We ran PET-OMat-S (machine-learned potential) on Pb2CdBeTe4 (space group P3m1, no. 156) and found that its cell volume per atom is 37.2 Å³ per atom.
We ran r2SCAN on In2Al5P6As (space group R3m, no. 160) and found that its cell volume per atom is 22.2 Å³ per atom.
When LiSr2AuO4 (space group P4/mmm, no. 123) (under biaxial strain of +1% in the (001) plane) is calculated with PBEsol, the cell volume per atom is 13.9 Å³ per atom.
When HfZrCu2Ga2 (space group P-3m1, no. 164) is calculated with PET-OMAD-S (machine-learned potential), the cell volume per atom is 15.9 Å³ per atom.
When Ge2HfZrO6 (space group Pm) is calculated with PBEsol, the cell volume per atom is 14.0 Å³ per atom.
We ran PET-OMat-S (machine-learned potential) on Fe2CoNi (space group I4/mmm) and found that its cell volume per atom is 11.3 Å³ per atom.
We ran PBEsol on TiPd2Cu4 (space group C2/m, no. 12) and found that its cell volume per atom is 12.9 Å³ per atom.
As measured, IrSn (P63/mmc) has a volume of 19.05 Å³/atom (diffraction). We ran r2SCAN on NiAs-type IrSn (space group P6_3/mmc, no. 194) and found that its cell volume per atom is 19.5 Å³ per atom.
When Sc2NiPd (space group P4/mmm) is calculated with PBEsol, the cell volume per atom is 16.3 Å³ per atom.
When TaW2S6 (space group Cm, no. 8) (ε_[010] = +1.6%, uniaxial) is calculated with r²SCAN+D3(BJ), the cell volume per atom is 18.5 Å³ per atom.
When K2SI3Br3 (space group Fmm2, no. 42) is calculated with PBEsol, the cell volume per atom is 33.4 Å³ per atom.
Measurements on unstrained AgC2N3 (Pnma) find a volume of 14.53 Å³/atom (diffraction). When silver dicyanamide (AgC2N3) (space group Pnma, no. 62) (under biaxial strain of +1.5% in the (001) plane) is calculated with SevenNet-l3i5 (machine-learned potential) (remark: doubtful: it relaxed to a cell whose proportions differ from the given one's by over 8%), the cell volume per atom is 18.4 Å³ per atom.
We ran r2SCAN on Sn2MnReO6 (space group Fm-3m) (remark: doubtful) and found that its cell volume per atom is 12.7 Å³ per atom.
We ran PBEsol on HgAl2O4 (space group P-42m, no. 111) and found that its cell volume per atom is 13.5 Å³ per atom.
We ran BEEF-vdW on Mg2La3Sn (space group Cmmm, no. 65) (ε_[010] = +2.4%, uniaxial) and found that its cell volume per atom is 31.5 Å³ per atom.
When Sr2Ni6Sn (space group C2/m) (+0.5% uniaxial strain along [100]) is calculated with PBEsol, the cell volume per atom is 16.3 Å³ per atom.
We ran PET-OMAD-S (machine-learned potential) on Sr3Ca5Ni2S12 (space group R32, no. 155) (under biaxial strain of -0.8% in the (11-20) plane) and found that its cell volume per atom is 20.9 Å³ per atom.
When Ru2Al3Ga (space group C2, no. 5) is calculated with AM05, the cell volume per atom is 13.7 Å³ per atom.
We ran PET-OMat-S (machine-learned potential) on PtPd3 (space group Cmmm) and found that its cell volume per atom is 15.3 Å³ per atom.
When KRuBi2O6 (space group R3, no. 146) is calculated with PBEsol, the cell volume per atom is 15.0 Å³ per atom.
We ran PBEsol on Hf4C2AsS (space group P-6m2) and found that its cell volume per atom is 15.0 Å³ per atom.
We ran PBEsol on MnNiGa (space group P6_3/mmc, no. 194) and found that its cell volume per atom is 12.1 Å³ per atom.
When Ag4CuNiSn2 (space group Pm) is calculated with PBEsol, the cell volume per atom is 16.5 Å³ per atom.
When PbCd2S3 (space group P3m1, no. 156) is calculated with PBEsol, the cell volume per atom is 27.6 Å³ per atom.